Calculated properties

La3LuO6 (Pm) by DFT-PBEsol → E<sub>form</sub> -3.51 eV atom⁻¹
HfTeSe (P3m1), on the lattice of PdTeSe by DFT (LDA) → average DOS within approximately ±0.2 eV of the Fermi level 0.323 states/eV per atom, mean magnitude of the group velocity on the Fermi surface 4.844 10⁵ m/s
WC-type HfS by DFT (LDA) (remark: doubtful) → average DOS within approximately ±0.2 eV of the Fermi level 0.071 states/eV per atom
PbGe7 (I-42m) by GFN1-xTB (tight binding) (remark: without LO-TO splitting) → highest-frequency Γ mode without LO–TO splitting 218 cm^-1
C11b NbSi<sub>2</sub> by DFT (LDA) → mean atomic volume 14.2 Å^3/atom [experiment: NbSi2 (P6222): volume = 14.60 Å³/atom (diffraction)]
NaZnHCl₂ (Pmmm, No. 47) by DFT-PBEsol → hole effective mass (harmonic mean over directions) 1.183 mₑ
ZnCdO2 (P4/mmm), +3.6% biaxial strain in the (100) plane by rev-vdW-DF2+U → mean atomic volume 12.0 Å^3/atom
CdSiSeTe2 (R3m), -2.4% biaxial strain in the (0001) plane by DFT (LDA) → mean atomic volume 24.3 Å^3/atom